Simulation summary

According to mBEEF, a (010)-oriented surface of orthorhombic Mo1 Pt5 (Cmmm) (11.8 Å film) (remark: doubtful: it includes the strain energy of another functional's geometry) has a surface energy of 1.7 J/m².
According to SCAN, tetragonal Cs1 H4 Pd1 Rb1 (I-4m2) has an electron effective mass of 0.65 electron masses.
According to LDA, a (10-10)-oriented surface of hexagonal Mo1 Ni3 (P63/mmc) (4.3 Å film) (remark: doubtful: it includes the strain energy of another functional's geometry) has a surface energy of 2.9 J/m².
At the r2SCAN level, a (101)-oriented surface of tetragonal Cr4 V5 Zn1 (P4/mmm) (8.6 Å film) shows a surface energy of 3.1 J/m².
At the r2SCAN level, Ge replacing Sn in cubic Ir1 Sn2 (Fm-3m) (6.25% Ge) shows a lattice constant a of 6.338 Å, a mean distance from the doped site to its 4 nearest neighbours of 2.680 Å and a change in volume per atom of -1.406 %.
According to r2SCAN+SOC, Ti replacing Hf (site 1 of 2) in monoclinic Hf2 In1 Te4 (P2/m) (1 in 8) has a density of states within about 0.4 eV of the Fermi level of 0.462 states/eV per atom.
According to LDA, monoclinic H3 I6 Sc2 Y1 (Cm) has a calculated band gap of 2.0 eV.
According to HSE06, As replacing Mo in orthorhombic MoP2 (molybdenum diphosphide) (Cmc21) (25% As) has a density of states within about 0.4 eV of the Fermi level of 0.211 states/eV per atom.
At the PBEsol level, neutral antisite In on the Hf sublattice in monoclinic Hf1 In1 Pt4 (P21/m) (24-atom cell, from the pure elements) shows a formation energy of 2.6 eV.
At the PBEsol level, Nb replacing Mo (next to 4 Se and 2 Te) in a sheet of Mo2 Se5 Te1 V1 (1 in 6) shows a net spin moment of the cell of 1.964 μB and a largest spin moment on one atom of 0.568 μB.
According to PBEsol, rhombohedral Bi3 K1 Mg2 Zn2 (R-3m) has a volume of 30 Å³ per atom.
According to rVV10, the neutral Hf self-interstitial in trigonal Hf4 S9 Se1 Zr1 (P3m1) (60-atom cell) (remark: doubtful) has a net spin moment of the cell of 0.488 μB and a largest spin moment on one atom of 0.036 μB.
At the r2SCAN level, orthorhombic Mg1 Pb6 S6 Se2 Zn1 (Imm2) shows a volume of 25 Å³ per atom.
According to HSE06, Al replacing Sb in rhombohedral Sb2 Sn1 Te4 (R-3m) (1 in 8) has a calculated widest gap near the Fermi level of 0.709 eV and a calculated gap between filled and empty levels of 0.709 eV.
At the PBEsol level, a (100)-oriented surface of tetragonal ordered Sr0.8Ca0.2S (I4/mmm) (8.4 Å film) shows an electron affinity of 2.0 eV.
At the r2SCAN level, rhombohedral Ca2 La1 N2 (R-3m) shows a volume of 22 Å³ per atom.
According to r2SCAN, a neutral interstitial B atom in orthorhombic ordered W0.75Mo0.25N (Pmn21) (32-atom cell, from the pure elements) (remark: doubtful) has a formation energy of 2.1 eV.
According to r2SCAN+rVV10, orthorhombic Co1 Cu2 Mo2 Rh3 (C222) has a density of states within about 0.4 eV of the Fermi level of 0.604 states/eV per atom and an energy of mixing from MoRh2Cu and MoCo2Cu in the I4/mmm structure of 19.18 meV/atom.
At the TM level, TaTi2Si3 (P2/m) shows a density of states within about 0.2 eV of the Fermi level of 0.586 states/eV per atom.
At the PBEsol level, O replacing N (site 2 of 3) in hexagonal C1 N5 Nb6 (P-6m2) (1 in 20) shows a substitution energy of -1.3 eV.
At the r2SCAN+D3(BJ) level, monoclinic Hf1 S6 Sn1 Ti1 (Cm) shows a volume of 22 Å³ per atom.
According to GW (G0W0@r2SCAN), the (11-20) surface of KLaS2 (R-3m) (8.5 Å film) has a calculated band gap of 4.9 eV. In experiments on KLaS2 (R-3m), the optical gap is 3.82 eV (at room temperature, from the photoluminescence excitation spectrum, on a lightly Eu-doped single crystal).
At the LDA level, a neutral Sb-site vacancy in tetragonal Ca1 Mg1 Rb2 Sb2 (P-4m2) (24-atom cell, from the pure elements) (remark: doubtful: it includes the strain energy of another functional's geometry) shows a formation energy of 3.2 eV.
At the HSE06 level, triclinic Hf2 Mo3 N6 Ti1 (P1) shows a density of states within about 0.4 eV of the Fermi level of 0.215 states/eV per atom.
According to rev-vdW-DF2, ScHf3Ir12 (P4/mmm) has a density of states within about 0.4 eV of the Fermi level of 0.839 states/eV per atom.
At the mBEEF level, a (10-10)-oriented surface of rhombohedral Co1 Pd2 Sc4 Zn1 (R-3m) (4.0 Å film) shows a work function of 3.1 eV.
According to LDA, Pb replacing Bi in a sheet of Bi1 Si1 Te3 (1 in 6) has a work function of 5.4 eV.
According to PBEsol, O replacing N in rhombohedral N1 Y5 (R-3m) (1 in 4) has a density of states within about 0.4 eV of the Fermi level of 1.065 states/eV per atom.
At the rev-vdW-DF2 level, a (10-10)-oriented surface of hexagonal Hf1 Pd1 Si1 (P-62m) (18.9 Å film) shows a density of states within about 0.2 eV of the Fermi level of 0.351 states/eV per atom.
According to HSE06, a (100)-oriented surface of tetragonal Rb2 Sn1 Sr1 Te4 (I-42m) (13.0 Å film) has a mean distance to the nearest neighbour of 3.054 Å, a distance between the film's outermost nuclei of 11.92 Å and a shortest distance between two atoms of 2.756 Å.
According to PBEsol, a neutral Lu vacancy (site 2 of 3) in LaY2Lu3O9 (Cm) (30-atom cell) has a net spin moment of the cell of 3 μB and a largest spin moment on one atom of 0.607 μB.
According to r2SCAN+SOC, Al replacing Si (4-fold site) in rhombohedral Co1 Ge2 Pd1 Si2 (R3m) (1 in 8) has a density of states within about 0.4 eV of the Fermi level of 0.257 states/eV per atom.